Compound, Symmetry, System, Functional, Remark, ΔHf [eV/atom], experiment
GeSc2Se2Te2, Imm2, -, PBE, doubtful: it includes the strain energy of another functional's geometry, -0.96, -
In2GaP2Sb, P3m1, -, PET-MAD-S 1.6 (machine-learned potential), -, -0.24, -
aluminum nitride, -, -, SevenNet-0+D3(BJ) (machine-learned potential), -, -1.54, "formation enthalpy -318 kJ/mol, or -1.648 eV/atom (298.15 K)"
Hf2ZrC3, P-3m1, -, PBE, doubtful: it includes the strain energy of another functional's geometry, -0.98, -
ZrSiO4, I41/amd, -, SevenNet-l3i5 (machine-learned potential), -, -3.09, "formation enthalpy -2033.4 kJ/mol (zircon, 298 K)"
Ni8SnGeSi6, Amm2, -, MACE-MPA-0 (machine-learned potential), doubtful: it relaxed to a cell whose proportions differ from the given one's by over 8%, -0.33, -
CuGaI4, C2/m, -, PBE+D3(BJ), -, -0.53, -
Mg2Zn3O5, I-4m2, -, SevenNet-l3i5 (machine-learned potential), -, -1.90, -
Ge5C3, P-43m, -, r²SCAN, -, 0.58, -
MoCrAl, I4mm, -, SevenNet-l3i5 (machine-learned potential), -, -0.12, -
SnZnSe2, R3m, "sheet, 1 layer", revPBE+D3(BJ), doubtful: it includes the strain energy of another functional's geometry, -0.26, -
Ti4Ge2Ni3Si3, C2, -, r²SCAN, -, -0.34, -
xenotime yttrium phosphate, I4_1/amd, -, PBE, -, -3.06, -
In3GaS6, R3, -, MACE-MPA-0 (machine-learned potential), -, -0.50, -
RuNiSi2, P4/mmm, -, PBE, doubtful: it includes the strain energy of another functional's geometry, -0.43, -
InGa2Se3, Cm, -, LDA, doubtful: it includes the strain energy of another functional's geometry, -0.51, -
Sn3Si2Ge3, Cm, -, PBEsol, doubtful: it includes the strain energy of another functional's geometry, 0.14, -
titanium aluminide, C2/m, -, PBE, doubtful: it includes the strain energy of another functional's geometry, -0.34, "TiAl (P4/mmm): formation enthalpy -80.2 kJ/mol, or -0.4156 eV/atom"
scandium aluminate, R3c, -, PBE, -, -3.23, -
Ru2PAs, Pmn21, -, WC, doubtful: it includes the strain energy of another functional's geometry, -0.37, -
Zr2Au, I4/mmm, -, r²SCAN, -, -0.46, -
Na3WN3, Cc, -, PET-MAD-S 1.6 (machine-learned potential), -, -0.64, "formation enthalpy -358.7 kJ/mol, or -0.5311 eV/atom (high-temperature calorimetry)"
Pt2STe, R3m, -, LDA, doubtful: it includes the strain energy of another functional's geometry, -0.35, -
Fe4B3, C2/c, -, PBE, -, -0.32, -